Computed values

AM05 gives AuScO₂ (P6₃/mmc, No. 194) (on the lattice of ScAgO2) a mean electron effective mass of 0.58 electron masses.

DFT (r2SCAN) predicts that B2 AuZn (Pm-3m) (+1% uniaxial strain along [111]) has a resistivity times mean free path, ρλ (in the basal plane) of 8.190 10⁻¹⁶ Ω m² and a resistivity times mean free path, ρλ (along c) of 8.039 10⁻¹⁶ Ω m².

DFT (LDA) predicts that YKO₂ (R-3m, No. 166) has a calculated smallest direct gap of 4.128 eV.

DFT (PBEsol) predicts that GaSc₂Cu₃O₆ (C2/m, No. 12) has a density of 5.114 g/cm³, a mean distance to the nearest neighbour of 1.887 Å, a lattice constant a of 5.430 Å, a lattice constant b of 9.404 Å, a lattice constant c of 5.961 Å and a β of the conventional cell of 107.8 °.

revTPSS gives barium (Ba) (Im-3m, No. 229) (at 6 GPa) a density of states within about 0.2 eV of the Fermi level of 1.183 states/eV per atom.

DFT (LDA) predicts that Ca2SO (P4/mmm) (remark: doubtful: it includes the strain energy of another functional's geometry) has an energy of mixing from CaS and CaO in the Fm-3m structure of 297.9 meV/atom.

PET-OMAD-S (machine-learned potential) predicts that tantalum arsenide (TaAs) (Fdd2, No. 43) has a shear modulus (Hill average) of 91.50 GPa, a Young's modulus (Hill average) of 234.5 GPa, an elastic constant C11 of 288.5 GPa, an elastic constant C12 of 156.4 GPa, an elastic constant C13 of 127.0 GPa and an elastic constant C33 of 231.9 GPa.

HSE06@PBE gives B1 sodium bromide a calculated smallest direct gap of 5.341 eV. Experiment gives it a band gap of 7.5 eV (rock-salt, approximate).

DFT (PBEsol) gives In₂Au (Fm-3m, No. 225) a density of states within about 0.2 eV of the Fermi level of 0.347 states/eV per atom, a mean Fermi velocity of 11.40 10⁵ m/s, a Drude plasma energy (mean over directions) of 7.396 eV and a resistivity times mean free path, ρλ (mean over directions) of 11.19 10⁻¹⁶ Ω m².

DFT (LDA) predicts that NaCsS (P4/nmm, No. 129) (at 1.5 GPa) has a calculated band gap of 2.37 eV.

CHGNet 0.3.0 (machine-learned potential) gives LuAu2 (I4/mmm) (on the lattice of ScAu2) a bulk modulus of 151 GPa.

DFT (PBE) gives alpha-lithium oxide (remark: without LO-TO splitting) a highest zone-center phonon frequency of 521 cm⁻¹. In the lab, it shows a highest zone-centre phonon of 520 cm⁻¹ (antifluorite, powder, Raman spectroscopy).

PBE+SOC gives Mo₂NbTa (Fm-3m, No. 225) a density of states within about 0.2 eV of the Fermi level of 0.588 states/eV per atom and a mean Fermi velocity of 7.905 10⁵ m/s.

DFT (LDA) predicts that L10 IrNb has an elastic Debye temperature of 373.2 K.

DFT (PBEsol) predicts that TaSiC₂ (P-4m2, No. 115) has a resistivity times mean free path, ρλ (mean over directions) of 10.62 10⁻¹⁶ Ω m², a resistivity times mean free path, ρλ (in the basal plane) of 9.337 10⁻¹⁶ Ω m², a resistivity times mean free path, ρλ (along c) of 14.67 10⁻¹⁶ Ω m², a Poisson's ratio (Hill average) of 0.371, a longitudinal speed of sound in a polycrystal of 5.977 km/s and a transverse speed of sound in a polycrystal of 2.708 km/s.

DFT (PBEsol) gives fergusonite LaNbO4 (C2/c) an elastic Debye temperature of 421.1 K.